| Crystal | Space group | Case | Method | Remark | Result | experimental value |
|---|---|---|---|---|---|---|
| GeSiN2O | No. 4 | -2% uniaxial strain along [010] | HSE06@PBE | - | calculated smallest direct gap 5.365 eV | - |
| fergusonite lutetium orthotantalate | No. 15 | - | PET-OMAD-S (machine-learned potential) | - | volume 11.8 Å³ per atom | LuTaO4 (P2/c): volume 11.92 Å³/atom (diffraction) |
| CaZn3O4 | Pmm2 | - | RPBE | doubtful | hole mass (harmonic mean over directions) 4.481 m_e | - |
| Ti2VS4Se2 | P3m1 | -3% biaxial strain in the (0001) plane | LDA | - | net magnetic moment 0.00 μB per atom | - |
| L12 PtFe3 | Pm-3m | - | CHGNet 0.3.0 (machine-learned potential) | - | lowest optical phonon at the zone centre (negative if imaginary) -34.16 cm⁻¹ | - |
| Ge2SiN4 | No. 6 | +1% uniaxial strain along [010] | LDA | doubtful | hole mass (harmonic mean over directions) 1.251 m_e | - |
| LiCoF4 | No. 14 | - | r2SCAN | not the ground state | lowest optical phonon at the zone centre (negative if imaginary) 54.17 cm⁻¹ | - |
| barium zirconium oxide | No. 221 | on the lattice of BaMoO3 | PBE | - | shear modulus (Hill average) 123.4 GPa; Young's modulus (Hill average) 316.9 GPa; elastic constant C11 474.1 GPa; elastic constant C12 129.8 GPa; elastic constant C44 98.49 GPa | unstrained BaZrO3 (Pm-3m): Young's modulus 240.5 GPa (polycrystal, 96% dense, 298 K); unstrained BaZrO3 (cubic perovskite, Pm-3m): shear modulus 103 GPa |
| Bi3Se4 | No. 166 | - | PBE+D3(BJ) | - | lattice constant a 4.324 Å; lattice constant c 36.71 Å; density 7.900 g/cm³; mean distance to the nearest neighbour 2.913 Å; shortest distance from Se to its first shell of neighbours 2.867 Å; longest distance from Se to its first shell of neighbours 3.147 Å | a = 4.29, c = 41.1 Å |
| MgPbBi2 | No. 123 | +2.4% biaxial strain in the (001) plane | PBEsol | - | volume 28.8 Å³ per atom | - |
| rocksalt indium monophosphide | - | - | PBE | - | volume 21.4 Å³ per atom | InP (F-43m): volume 25.03 Å³/atom (diffraction) |
| pyrite-type platinum dibismuthide | - | - | LAK | - | formation energy -0.18 eV per atom | - |
| Zn6MoWN8 | No. 6 | +0.5% biaxial strain in the (010) plane | r2SCAN | - | volume 12.3 Å³ per atom | - |
| Ga5AlN6 | P3m1 | - | PBE | - | formation energy -0.55 eV per atom | - |
| magnesium titanium trioxide | No. 99 | at 10 GPa | PBE+U | - | calculated band gap 2.72 eV | MgTiO3 (geikielite, R-3) at ambient pressure: band gap 3.7 eV |
| SnSiO4 | No. 65 | - | PBE+D3 | - | volume 10.3 Å³ per atom | - |
| SrCaTi2O6 | No. 107 | - | LDA | - | calculated band gap 1.96 eV | - |
| AlH3 | R-3c | -1% uniaxial strain along [0001] | r2SCAN | without LO-TO splitting | highest zone-center phonon frequency 2069 cm⁻¹ | - |
| Al2PAs | No. 115 | - | PBEsol | - | calculated smallest direct gap 1.335 eV | - |
| B2 MnPd | Pm-3m | - | PBE | - | largest spin moment on one atom 3.788 μB | MnPd (CuAuI type, P4/mmm): ordered moment 4.4 μB (for Mn, 298 K, neutron diffraction) |
| LaLuO3 | P3m1 | +1.5% uniaxial strain along [11-20], other dimensions held | PBE | - | energy relative to the unstrained cell 1.861 meV/atom; uniaxial stress, positive in tension 2.962 GPa | - |
| Pb2HfTiO6 | No. 123 | - | revPBE | - | hole mass (harmonic mean over directions) 0.456 m_e | - |
| Hf2Ge2SeS | No. 99 | - | LDA | doubtful | density of states within about 0.2 eV of the Fermi level 0.133 states/eV per atom | - |
| B2 WMo | Pm-3m | started as P4/mmm | AM05 | - | formation energy -0.01 eV per atom | - |